Calculated properties

[PBEsol+DMFT] rhombohedral CoCu in R3m: max. long-lived d moment (PM state) = 0.894 Bohr magnetons, instantaneous d-shell moment (maximum over sites) = 1.619 Bohr magnetons
[r²SCAN] Fe11Si5 in Pm-3m, Pb substituting for Fe (next to 8 Fe), 1 in 22: electronic density of states near the Fermi level (within about 0.4 eV) = 0.656 states/eV per atom, degree of spin polarisation around EF = 10.06 %, total spin magnetic moment of the cell = 23.12 Bohr magnetons, largest single-site spin moment (m_max) = 2.937 Bohr magnetons
[r²SCAN] tetragonal Ta4NiP in P4/mcc, (101) facet, film 3.8 angstroms in thickness: mean nearest-neighbour distance = 2.499 Å, film thickness t from the outermost nuclear positions = 2.645 Å, minimum atomic pair distance r_min = 2.368 Å
[PET-OMAD-S (machine-learned potential)] orthorhombic HfZr3Ti4As4 in Amm2: enthalpy of formation = -1.04 eV per atom
[PBEsol] BaInP, (100) surface slab, ~8 Å thick, indexed on the ordered crystal's axes, outermost Ba replaced by Sr: mean nearest-neighbour distance = 2.646 Å, z_max − z_min of the atomic positions = 5.778 Å, distance from a substituent to the closest unsubstituted atom of the slab = 2.825 Å
[SevenNet-0 (machine-learned potential)] monoclinic Hf2CuGe2 in C2/m (remark: without LO-TO splitting): top zone-centre optical mode = 234 cm^-1
[GAM] orthorhombic HfMnIr2 in Pmmm, neutral point defect Hf_Ir (site 2 of 2), 32-site supercell: electronic density of states near the Fermi level (within about 0.4 eV) = 0.481 states/eV per atom, total spin magnetic moment of the cell = 0.002 Bohr magnetons, largest single-site spin moment (m_max) = 3.765 Bohr magnetons
[PBEsol] orthorhombic W2GeSi3 in Immm: enthalpy of formation = -0.32 eV per atom
[r²SCAN] MgRuRhSi in F-43m, (110) surface, 8.4 Å film: mean nearest-neighbour distance = 2.504 Å, film thickness t from the outermost nuclear positions = 7.154 Å, minimum atomic pair distance r_min = 2.450 Å
[r²SCAN] tetragonal Pd2CuSn in P4/mmm, neutral point defect Sn_Cu, 32-site supercell, all Δμ = 0 relative to the elemental phases: formation enthalpy = 1.05 eV
[r²SCAN] monoclinic ScIn4GaN6 in Cm, point defect C_N (site 5 of 6), 1 of 18 replaced: total spin magnetic moment of the cell = 1 Bohr magnetons, largest single-site spin moment (m_max) = 0.545 Bohr magnetons
[PBEsol] Li2O in Fm-3m, (311) surface, 18.0 Å film: calculated bandgap energy = 2.78 eV; vs expt.: bulk Li2O (Fm-3m): optical gap 6.6 eV (optical absorption)
[EAM (force field)] tetragonal PtNi4Cu4 in I4/mmm: mean atomic volume = 11.4 Å³ per atom
[vdW-DF-cx] tetragonal TiIrCoGe in I-4m2, (100) facet, film 9.6 angstroms in thickness (remark: doubtful: it includes the strain energy of another functional's geometry): surface energy γ = 2.68 J/m²
[r²SCAN+SOC] monoclinic BaCaN4 in C2: electronic density of states near the Fermi level (within about 0.4 eV) = 0.469 states/eV per atom
[PET-OMAD-S (machine-learned potential)] orthorhombic Ti2NbAl3 in Cmmm, neutral point defect Al_Nb, 36-site supercell, all Δμ = 0 relative to the elemental phases: formation enthalpy = 0.04 eV
[PBEsol] rhombohedral MgIn2HfO6 in R3, neutral point defect Mg_In (site 1 of 2), 40-site supercell: total spin magnetic moment of the cell = 1 Bohr magnetons, largest single-site spin moment (m_max) = 0.093 Bohr magnetons
[HSE06] cubic Ba2GaSn6 in Fm-3m, point defect Si_Ga, 1 of 4 replaced: electronic density of states near the Fermi level (within about 0.4 eV) = 0.438 states/eV per atom
[r²SCAN] cubic BaFeO3 in Pm-3m: electronic density of states near the Fermi level (within about 0.4 eV) = 0.160 states/eV per atom, largest single-site spin moment (m_max) = 3.407 Bohr magnetons
[PBEsol] orthorhombic RuNi5 in Pmmn, (001) facet, film 10.0 angstroms in thickness: magnetization M = 0.67 Bohr magnetons per atom
[r²SCAN+rVV10] rhombohedral SnPS3 in R-3, nanosheet, 1L: harmonic mean of the directional hole effective masses = 0.475 m_e
[vdW-DF2] trigonal Pb2SnSTe2 in P-3m1, (11-20) facet, film 8.8 angstroms in thickness: ionization energy = 4.53 eV
[r²SCAN] Hf2AsP in R3m, (11-20) surface, 10.9 Å film: surface energy γ = 1.87 J/m²
[r²SCAN] rhombohedral CaLa2ZrO6 in R-3, (10-10) facet, film 3.4 angstroms in thickness: electron affinity (EA) = 1.39 eV